Computed values

Q: What does PBE give for rhombohedral Hf<sub>2</sub>Zr<sub>3</sub>N<sub>5</sub> (R-3m)?
A: The unit-cell parameter a is 3.236 Å, the cell length c is 39.63 Å, the density ρ is 9.709 g/cm^3 and the nearest-neighbor distance averaged over all atoms is 2.275 Å.

Task: estimate the GW (G0W0 from PBE) result for trigonal InGaAlAs<sub>3</sub> (P3m1).
Answer: calculated smallest direct gap 0.895 eV

Q: What does HSE06@PBE give for rhombohedral In<sub>2</sub>ClBr (R-3m)?
A: The calculated bandgap energy is 1.48 eV.

Task: estimate the CHGNet 0.3.0 (machine-learned potential) result for tetragonal LaPd<sub>2</sub>Si<sub>2</sub> (I4/mmm) (biaxially strained by -0.75% in the (001) plane).
Answer: mean atomic volume 18.4 Å^3/atom

Task: estimate the r2SCAN result for Nb2AsP (Pc) (-1.5% uniaxial strain along [100]).
Answer: unit-cell parameter a 4.736 Å, b 4.808 Å, cell length c 6.298 Å, density ρ 7.290 g/cm^3, nearest-neighbor distance averaged over all atoms 2.547 Å and shortest As nearest-neighbour distance 2.554 Å

Q: What does PBE give for orthorhombic Y<sub>2</sub>GaSn<sub>2</sub>As (Amm2) ([100] axis strained by -2.4%, remaining dimensions unchanged)?
A: The nearest-neighbor distance averaged over all atoms is 2.953 Å, the shortest Y nearest-neighbour distance is 2.920 Å and the longest Y–X distance (X = first-shell neighbor) is 3.421 Å.

Task: estimate the r2SCAN result for tetragonal Fe<sub>2</sub>Co<sub>2</sub>N (P4/mmm) (ε<sub>biax</sub> = +1.6% in the (001) plane, all other strains zero).
Answer: net magnetization 1.78 μB/atom

Task: estimate the LDA result for KFeF3 (Pm-3m).
Answer: net magnetization 0.80 μB/atom

Q: What does SevenNet-l3i5 (machine-learned potential) give for tetragonal KBiO<sub>2</sub> (P4mm) (remark: doubtful: it relaxed to a cell whose proportions differ from the given one's by over 8%)?
A: The mean atomic volume is 19.3 Å^3/atom.
In experiments on KBiO2 (C2/c), the volume is 18.92 Å³/atom (diffraction).

Task: estimate the GFN1-xTB (tight binding) result for rhombohedral C<sub>3</sub>Si<sub>5</sub> (R3m).
Answer: mean atomic volume 13.7 Å^3/atom

Task: estimate the GLLB-SC result for a sheet of In5GaSe6 (+1.5% biaxial strain in its plane).
Answer: hole effective mass (harmonic mean over directions) 5.975 mₑ

Q: What does r2SCAN give for YScN2 (P4/mmm)?
A: The bulk modulus B is 186 GPa.